Computed values

Q: What does DFT (LDA) give for In4GeS3 (I4/mmm) (-1% uniaxial strain along [100])?
A: The calculated band gap Eg is 0.0 eV.

Task: estimate the HSE03 result for Ti2VC2N (C2/m).
Answer: calculated band gap Eg 0.0 eV

Task: estimate the GLLB-SC result for ordered MgS0.5Se0.5 (R-3m, rhombohedral).
Answer: calculated band gap Eg 4.2 eV

Q: What does DFT-r2SCAN give for ordered NiIn0.25Al0.75 (P4/mmm, tetragonal)?
A: The calculated band gap Eg is 0.0 eV.

Task: estimate the GW (G0W0@PBE) result for CaMg2Sb2 (P-3m1) (at 2 GPa).
Answer: calculated band gap Eg 1.4 eV

Task: estimate the HISS result for lead titanium niobium oxide (Pb2TiNbO6) (P4/mmm, tetragonal) (under biaxial strain of -1% in the (001) plane).
Answer: calculated band gap Eg 0.0 eV

Task: estimate the DFT-PBEsol result for AlB2-type tantalum diboride (P6/mmm, hexagonal) (under biaxial strain of +2.4% in the (10-10) plane).
Answer: calculated band gap Eg 0.0 eV
Experiment gives unstrained TaB2 (P6/mmm) a band gap of 0 eV (metallic, no gap).

Task: estimate the DFT-HSE06 result for MgZnO2 (P3m1).
Answer: calculated band gap Eg 3.5 eV
In the lab, MgZnO2 (alloy, P63mc) shows a band gap of 4.5 eV (film).

Q: What does revPBE0 give for GeO2SiSr6 (Imm2, orthorhombic) (at 0.5 GPa)?
A: The calculated band gap Eg is 1.3 eV.

Task: estimate the PBEsol+DMFT result for Ti3Ir2NiAl3 intermetallic (P-62m, hexagonal) (under biaxial strain of +1.5% in the (0001) plane).
Answer: calculated band gap Eg 0.0 eV

Q: What does B1WC give for HgGa2Se4 (mercury selenogallate) (P-42m, tetragonal)?
A: The calculated band gap Eg is 1.7 eV.
Experiment gives HgGa2Se4 (defect chalcopyrite, I-4) a band gap of 1.95 eV (298 K).

Task: estimate the DFT-HSE06 result for Cu3Ni3Sn2 intermetallic (Fmmm, orthorhombic) (under biaxial strain of +1.5% in the (100) plane).
Answer: calculated band gap Eg 0.0 eV

Task: estimate the DFT-r2SCAN result for LaInCu2O4 (P-3m1).
Answer: calculated band gap Eg 0.7 eV

Q: What does DFT-HSE06 give for magnesium mercury zinc selenide (Mg2HgZn5Se8) (P3m1, trigonal) (+3% uniaxial deformation along [11-20], cell otherwise fixed)?
A: The calculated band gap Eg is 1.4 eV.

Task: estimate the DFT-HSE06 result for AsIn3P2 (I-4m2, tetragonal).
Answer: calculated band gap Eg 1.0 eV

Q: What does DFT-HSE06 give for CSi7 (P-4m2, tetragonal) ((001) in-plane biaxial strain of +1%, no out-of-plane cell relaxation) (remark: doubtful)?
A: The calculated band gap Eg is 0.4 eV.

Q: What does ωB97X give for Ag2Cs2HfSSe3 (P1, triclinic)?
A: The calculated band gap Eg is 7.1 eV.

Q: What does PBE0-1/3 give for AsPO2F6 (P-1)?
A: The calculated band gap Eg is 8.9 eV.

Q: What does DFT-HSE06 give for sodium indium tin oxide (NaInSnO4) (I-4, tetragonal)?
A: The calculated band gap Eg is 3.5 eV.

Task: estimate the rSCAN result for Mg3STe2 (P-3m1) (+2% biaxial strain in the (10-10) plane).
Answer: calculated band gap Eg 0.7 eV

Q: What does DFT-HSE06 give for PbBr2 (plumbous bromide) (P3m1, trigonal)?
A: The calculated band gap Eg is 3.5 eV.
In the lab, PbBr2 (Pnma) shows a band gap of 4.1 eV (8 K, two-photon excitation spectroscopy).

Q: What does DD-RSH-CAM give for BN (boron nitride) (P-6m2, hexagonal)?
A: The calculated band gap Eg is 6.9 eV.
When BN (P-6m2) is measured, the optical gap is 6.04 eV (deep-UV cryogenic micro-photoluminescence of the exciton).

Task: estimate the DFT-HSE06 result for rubidium potassium gold arsenide (RbKAuAs) (P2_1/m, monoclinic).
Answer: calculated band gap Eg 1.5 eV

Q: What does DFT-PBEsol give for titanium platinum silicide (TiPtSi) (F-43m, cubic)?
A: The calculated band gap Eg is 0.9 eV.

Task: estimate the DFT-HSE06 result for ZrV2N3 (R32).
Answer: calculated band gap Eg 0.0 eV

Q: What does DFT-r2SCAN give for ordered Ca0.25Sr0.75S (P4/mmm, tetragonal) (under biaxial strain of +1.5% in the (100) plane)?
A: The calculated band gap Eg is 2.9 eV.

Q: What does r2SCAN+D4 give for S5TeZn6 (Cm, monoclinic)?
A: The calculated band gap Eg is 1.4 eV.

Q: What does DFT-r2SCAN give for ScTiCo2 intermetallic (I4/mmm, tetragonal) (remark: doubtful)?
A: The calculated band gap Eg is 0.0 eV.

Q: What does revTPSS give for SrLuSb (I4/mmm)?
A: The calculated band gap Eg is 0.0 eV.

Task: estimate the M08-HX result for ordered GaTe0.75Se0.25 (P3m1, trigonal) (at 3 GPa).
Answer: calculated band gap Eg 2.9 eV

Task: estimate the DFT-r2SCAN result for tantalum vanadium nitride (Ta2VN3) (Ima2, orthorhombic).
Answer: calculated band gap Eg 0.0 eV

Task: estimate the DFT-r2SCAN result for IrPTe (P2_13, cubic).
Answer: calculated band gap Eg 1.1 eV